Calculated properties

MgCu5S6 (Cm) / r²SCAN / electronic DOS in a window of about ±0.4 eV centered on the Fermi energy: 0.736 states/eV per atom
SnGeSi2O8 (Cmm2) / GGA-PBE (remark: doubtful: it includes the strain energy of another functional's geometry) / ΔHf: -1.99 eV per atom
MgSc2GeO6 (P21/c), (010) surface, 8.0 Å film / HSE / calculated VBM–CBM gap: 4.53 eV
alpha-gallium germanium telluride, sheet, 1L nanosheet / PBE+D3(BJ) / electron affinity χ: 4.07 eV
B20 NiSi (P213), Au substituting for Ni, 12.5% Au / GGA-PBEsol / lattice constant a: 4.560 Å / mean dopant-site bond length (CN = 7): 2.604 Å / relative change in volume per atom: 6.164 %
Hg3O2Cl2 (P21/c), (001) surface, 6.4 Å film / PBE+D4 (remark: doubtful: it includes the strain energy of another functional's geometry) / specific surface energy: 0.45 J/m2
tantalum pentoxide (Cmmm), (100) slab, 5.8 Å thick / HSE06@PBE / E_vac − E_VBM: 7.32 eV
CoCdAs (P4/nmm) / MACE-MPA-0 (machine-learned potential) / Voigt–Reuss–Hill shear modulus: 10.11 GPa / E_Hill: 29.27 GPa / elastic modulus C11: 144.3 GPa / elastic modulus C12: 69.71 GPa / elastic modulus C13: 69.89 GPa / elastic modulus C33: 136.9 GPa
CoCu3 (C2/c) / MEAM (force field) (remark: without LO-TO splitting) / highest Γ-point phonon frequency: 245 cm^-1
IrPtGeSi (Pmn21), (100) slab, 3.6 Å thick / MACE-MPA-0 (machine-learned potential) / specific surface energy: 1.00 J/m2
Hf2GeSiO8 (I-4), neutral Hf vacancy (site 2 of 2), 24-atom cell, μi = μi(pure element) / MACE-MPA-0 (machine-learned potential) / defect formation enthalpy ΔHf: 16.75 eV
Cu2Sb-type manganese aluminum germanide (P4/nmm) / GGA-PBEsol / lattice constant a: 3.849 Å / unit cell dimension c: 5.824 Å; vs measured: a = 3.914 Å